DFT results

r²SCAN run on Hf2NbWC4(010) slab [C2/m], 4.7 Å film finished: calculated band gap = 0.00 eV
PET-MAD-S 1.6 (machine-learned potential) run on Sr5CaZn6 [Cmmm] finished: shear modulus (Hill average) = 19.69 GPa, Young's modulus (Hill average) = 48.37 GPa, Poisson's ratio (Hill average) = 0.228, longitudinal speed of sound in a polycrystal = 3.630 km/s, transverse speed of sound in a polycrystal = 2.154 km/s, elastic Debye temperature = 232.8 K
PBEsol+SOC run on LaCoIr [Imma] (remark: doubtful: it includes the strain energy of another functional's geometry) finished: energy of mixing from LaIr2 and LaCo2 in the Fd-3m structure = -45.83 meV/atom
TM run on CaAg2S2(10-11) slab [P-3m1], 9.5 Å film finished: ionization energy = 4.68 eV
r²SCAN run on FePdTe4 [P2/m] finished: density of states within about 0.4 eV of the Fermi level = 0.492 states/eV per atom, spin polarisation near the Fermi level = -21.34 %, largest spin moment on one atom = 1.424 μB
BEEF-vdW run on CdSn2Te3 [I4/mmm], Bi substituting for Sn, 1 in 10 finished: density of states within about 0.4 eV of the Fermi level = 0.197 states/eV per atom
BEEF-vdW run on CrAg3Se4 [P-43m], Cd_{Ag} defect, 8.33% Cd finished: density of states within about 0.4 eV of the Fermi level = 0.525 states/eV per atom, spin polarisation near the Fermi level = 43.64 %, net spin moment of the cell = 5.393 μB, largest spin moment on one atom = 2.060 μB
MS2 run on B-Ta2O5 finished: calculated smallest direct gap = 3.506 eV; vs experiment: Ta2O5 (Amm2): band gap 4.0 eV (powder, diffuse reflectance)
rev-vdW-DF2 run on In2Ga4Te3Se3 [Cm], 2D slab, 1 layer finished: hole mass (harmonic mean over directions) = 0.501 m_e
GGA-PBEsol run on Sr2AgGa(110) slab [P4/mmm], 5.4 Å film finished: surface energy = 0.52 J/m2
r²SCAN+rVV10 run on Cs2RbFeF6 [Fm-3m], neutral V_{F} defect, 30-atom cell (remark: doubtful: the run may have ended in a false, metastable or unconverged electronic or spin state) finished: largest spin moment on one atom = 4.074 μB
GGA-PBEsol run on Mg6Bi2N(111) slab [Fm-3m], 20.8 Å film finished: density of states within about 0.2 eV of the Fermi level = 0.217 states/eV per atom
r²SCAN run on La3Cu2Zn(110) slab [P4/mmm], 7.7 Å film finished: density of states within about 0.2 eV of the Fermi level = 0.938 states/eV per atom
HISS+SOC run on CsTiO6I(11-20) slab [P312], 7.8 Å film finished: ionization energy = 9.26 eV
r²SCAN run on TiTa2Nb5 [I4/mmm], neutral Ti-on-Nb antisite (next to 8 Nb), 32-atom cell finished: density of states within about 0.4 eV of the Fermi level = 1.491 states/eV per atom
HISS run on MoPt2Cu(110) slab [P4/mmm], 7.8 Å film finished: work function = 4.88 eV
r²SCAN+SOC run on NbAu2Ag [Cm], neutral V_{Nb} defect, 36-atom cell, from the pure elements (remark: doubtful: it includes the strain energy of another functional's geometry) finished: defect formation energy = 1.38 eV
MS-PBEl run on Rh2Co, (0001)-cut slab, about 13 Å thick ({111} on the underlying cubic axes) finished: net moment = 0.72 μB/atom
HSE run on CaV2O6(110) slab [C2/c], 14.0 Å film finished: mean distance to the nearest neighbour = 1.733 Å, distance between the film's outermost nuclei = 13.46 Å, shortest distance between two atoms = 1.618 Å
GGA-PBEsol run on HfWN [P3m1], (11-20) surface, 7.8 Å film finished: work function = 3.47 eV
r²SCAN run on inverse perovskite Sm3InN finished: density of states within about 0.4 eV of the Fermi level = 1.993 states/eV per atom, spin polarisation near the Fermi level = 67.23 %, largest spin moment on one atom = 5.276 μB
HSE run on Ir2RhCo3(11-20) slab [P3m1], 3.9 Å film finished: net moment = 1.25 μB/atom
r²SCAN+D3(BJ) run on CdHg3Se3Te [R3m], neutral V_{Se} defect, 32-atom cell, from the pure elements finished: defect formation energy = 1.55 eV
MACE-MPA-0 (machine-learned potential) run on Co2PtCu12Al [C2/m], neutral Al-on-Cu antisite (next to 1 Al, 3 Co and 8 Cu), 32-atom cell, from the pure elements finished: defect formation energy = -0.95 eV